Task: estimate the PBEsol + SOC result for Y<sub>2</sub>VIr<sub>3</sub> (No. 166).
Answer: a-axis resistivity at room temperature 30 μΩ-cm and ρ (I ∥ c) at room temperature 17 μΩ-cm

Q: What does PBEsol give for MnAl<sub>3</sub> (No. 139)?
A: The a-axis resistivity at room temperature is 27 μΩ-cm and the ρ (I ∥ c) at room temperature is 45 μΩ-cm.
Measurements on MnAl3 (phase not stated) find a resistivity of 500 μΩ cm.

Task: estimate the PBEsol + SOC result for TaPt<sub>2</sub> (No. 63).
Answer: a-axis resistivity at room temperature 41 μΩ-cm, electrical resistivity along the b axis at room temperature 25 μΩ-cm and ρ (I ∥ c) at room temperature 22 μΩ-cm

Q: What does r2SCAN give for Ru5PdAl6 (Immm)?
A: The a-axis resistivity at room temperature is 11 μΩ-cm, the electrical resistivity along the b axis at room temperature is 11 μΩ-cm and the ρ (I ∥ c) at room temperature is 16 μΩ-cm.

Q: What does r2SCAN give for Zr<sub>4</sub>GaN<sub>2</sub> (No. 63)?
A: The a-axis resistivity at room temperature is 20 μΩ-cm, the electrical resistivity along the b axis at room temperature is 68 μΩ-cm and the ρ (I ∥ c) at room temperature is 66 μΩ-cm.

Task: estimate the r2SCAN result for YNi<sub>12</sub>B<sub>6</sub> (No. 166).
Answer: a-axis resistivity at room temperature 27 μΩ-cm and ρ (I ∥ c) at room temperature 21 μΩ-cm

Task: estimate the r2SCAN result for La2CuSb4 (P-4m2).
Answer: a-axis resistivity at room temperature 19 μΩ-cm and ρ (I ∥ c) at room temperature 280 μΩ-cm

Task: estimate the r2SCAN result for alpha-titanium.
Answer: a-axis resistivity at room temperature 48 μΩ-cm and ρ (I ∥ c) at room temperature 46 μΩ-cm
Experimentally, it has a resistivity of 45.35 μΩ cm (single crystal, in the basal plane, 273 K) and a resistivity of 48 μΩ cm (hexagonal, single crystal, along c, 298 K).

Q: What does PBEsol + SOC give for BaMg<sub>2</sub>Au<sub>2</sub> (No. 139)?
A: The a-axis resistivity at room temperature is 17 μΩ-cm and the ρ (I ∥ c) at room temperature is 21 μΩ-cm.

Q: What does r2SCAN give for TmPt<sub>2</sub>Si (No. 62)?
A: The a-axis resistivity at room temperature is 82 μΩ-cm, the electrical resistivity along the b axis at room temperature is 48 μΩ-cm and the ρ (I ∥ c) at room temperature is 44 μΩ-cm.

Q: What does PBEsol + SOC give for Y<sub>2</sub>Pt<sub>2</sub>In (No. 127)?
A: The a-axis resistivity at room temperature is 53 μΩ-cm and the ρ (I ∥ c) at room temperature is 38 μΩ-cm.

Task: estimate the r2SCAN result for BaAg<sub>2</sub> (No. 191).
Answer: a-axis resistivity at room temperature 12 μΩ-cm and ρ (I ∥ c) at room temperature 22 μΩ-cm